Relaxed structures from a DFT study of InGaZnO4 (R3m) with Hf on 4% of the In sites (4.9×10²⁰ cm⁻³); crystal with Ga and Zn in separate layers, periodic array of neutral dopants, at the undoped r2SCAN lattice

They can include metastable forms, forms that only their symmetry keeps from distorting, and reference structures, such as a clean host or a free molecule. Many lattices were held, and may come from another functional.

A doped cell (25 Ga, 1 Hf, 24 In, 100 O and 25 Zn atoms), relaxed in r2SCAN on the undoped crystal's lattice:
175
Lattice="0 -9.557 -8.5883 8.2766 -4.7785 8.5883 -8.2766 -4.7785 8.5883" pbc="T T T"
Ga -1.654 -10.513 -6.088
Ga 1.655 -10.514 -6.067
O -0.01 -9.562 -6.06
Ga -0.007 -7.65 -6.06
O -1.707 -10.483 -4.097
O 1.654 -10.513 -4.111
O -0.02 -7.657 -4.089
In 4.966 -12.423 -3.054
Hf -3.311 -9.557 -3.099
In -4.977 -12.439 -3.033
In -1.644 -12.439 -3.033
In 1.662 -12.428 -3.047
In 0.019 -9.559 -3.033
In 3.314 -9.556 -3.039
In -1.648 -6.673 -3.033
In 1.66 -6.687 -3.034
In 0.002 -3.82 -3.039
O -0.014 -11.461 -1.99
O 3.31 -11.47 -1.985
O -3.311 -11.354 -2.004
O -1.754 -8.659 -2.004
O 1.649 -8.601 -1.975
O -0.003 -5.74 -1.975
Zn -3.311 -11.462 -0.005
Zn 0.005 -11.471 -0.009
Zn 3.31 -11.471 -0.021
Zn -4.96 -8.605 -0.005
Zn -1.661 -8.605 -0.005
Zn 1.659 -8.602 -0.004
Zn 0.002 -5.731 -0.004
O -4.964 -12.418 0.542
O -1.658 -12.418 0.542
O 4.966 -12.437 0.547
O -0.007 -9.558 0.542
O -1.66 -6.695 0.542
O 1.661 -12.427 0.556
O -3.311 -9.557 0.559
O 3.312 -9.568 0.553
O 1.655 -6.69 0.55
O -0.008 -3.817 0.553
Ga -3.311 -15.29 2.521
Ga 0 -15.293 2.521
Ga 3.309 -15.292 2.5
O -4.969 -14.333 2.501
O -1.652 -14.333 2.501
O 1.665 -14.341 2.528
Ga -4.967 -12.423 2.524
Ga -1.654 -12.423 2.524
Ga 1.662 -12.428 2.528
Ga 4.966 -12.423 2.5
O -6.63 -11.474 2.512
O -3.311 -11.471 2.507
O 0.009 -11.474 2.512
O 3.32 -11.475 2.528
O 6.612 -11.475 2.528
Ga -6.621 -9.558 2.524
Ga -3.311 -9.557 2.532
Ga 0 -9.558 2.524
Ga 3.312 -9.556 2.521
Ga 6.62 -9.556 2.521
O -4.968 -8.6 2.507
O -1.653 -8.6 2.507
O 1.655 -8.605 2.501
O 4.966 -8.603 2.507
Ga -4.965 -6.689 2.524
Ga -1.657 -6.689 2.524
Ga 1.655 -6.69 2.521
Ga 4.966 -6.689 2.518
O -3.311 -5.724 2.512
O -0.003 -5.733 2.501
O 3.31 -5.735 2.506
Ga -3.311 -3.815 2.528
Ga 0.001 -3.822 2.521
Ga 3.311 -3.823 2.518
O -1.656 -2.856 2.528
O 1.654 -2.866 2.507
O 4.966 -14.336 2.569
O -3.311 -15.287 4.473
O 0.002 -15.291 4.477
O 3.363 -15.261 4.492
O 4.966 -12.484 4.492
O -4.97 -12.425 4.479
O -1.652 -12.425 4.479
O 1.675 -12.436 4.499
O -6.624 -9.56 4.479
O -3.311 -9.557 4.48
O 0.003 -9.56 4.479
O 3.312 -9.558 4.477
O 6.62 -9.558 4.477
O -4.965 -6.686 4.479
O -1.656 -6.686 4.479
O 1.652 -6.692 4.473
O 4.966 -6.691 4.471
O -3.311 -3.8 4.499
O -0.001 -3.821 4.477
O 3.31 -3.822 4.471
In -0.006 -17.206 5.541
In -1.659 -14.335 5.549
In 1.653 -8.598 5.549
In 4.966 -8.594 5.541
In -6.623 -5.738 5.549
In 0.001 -5.738 5.549
In 3.31 -5.735 5.534
In 6.622 -5.735 5.534
In 1.636 -14.338 5.555
In -3.311 -11.468 5.552
In -0.005 -11.466 5.554
In 3.303 -11.451 5.555
In -4.966 -8.601 5.552
In -1.656 -8.601 5.552
In -3.311 -5.739 5.554
O -1.655 -16.248 6.603
O 1.669 -16.239 6.598
O -3.311 -13.381 6.609
O 0.006 -13.38 6.613
O 3.41 -13.437 6.584
O -4.966 -10.513 6.609
O -1.656 -10.513 6.609
O 1.659 -10.518 6.613
O 4.966 -10.528 6.598
O -6.622 -7.645 6.609
O -3.311 -7.646 6.609
O 0.001 -7.645 6.609
O 3.312 -7.646 6.603
O 6.62 -7.646 6.603
O -4.963 -4.773 6.613
O -1.658 -4.773 6.613
O 1.656 -4.777 6.603
O 4.966 -4.779 6.589
Zn 4.966 -4.779 8.541
Zn -1.655 -16.249 8.567
Zn 1.651 -16.25 8.579
Zn -3.311 -13.381 8.577
Zn -0.003 -13.38 8.585
Zn -4.965 -10.512 8.577
Zn -1.656 -10.512 8.577
Zn 1.654 -10.51 8.585
Zn 4.966 -10.508 8.579
Zn -6.622 -7.645 8.577
Zn -3.311 -7.647 8.577
Zn 0.001 -7.645 8.577
Zn 3.313 -7.645 8.567
Zn 6.619 -7.645 8.567
Zn -4.968 -4.781 8.585
Zn -1.653 -4.781 8.585
Zn 1.657 -4.777 8.567
O -0.005 -17.206 9.144
O -1.657 -14.346 9.141
O 1.662 -14.337 9.131
O -3.311 -11.471 9.137
O 0.001 -11.469 9.139
O 3.315 -11.474 9.131
O -4.968 -8.6 9.137
O -1.653 -8.6 9.137
O 1.664 -8.595 9.141
O 4.966 -8.595 9.144
O -6.631 -5.73 9.141
O -3.311 -5.733 9.139
O 0.01 -5.73 9.141
O 3.322 -5.728 9.135
O 6.61 -5.728 9.135
O 0 -13.384 11.09
Ga 0.001 -11.469 11.109
O -1.654 -10.513 11.094
O 1.659 -10.511 11.09
Ga -1.656 -8.602 11.106
Ga 1.654 -8.601 11.109
O -3.311 -7.644 11.094
O 0.001 -7.645 11.095
O 3.311 -7.634 11.117
O 0.003 -11.47 13.061
O -1.655 -8.601 13.059
O 1.656 -8.6 13.066
O -0.001 -9.556 15.191
Zn -0.002 -9.556 17.155
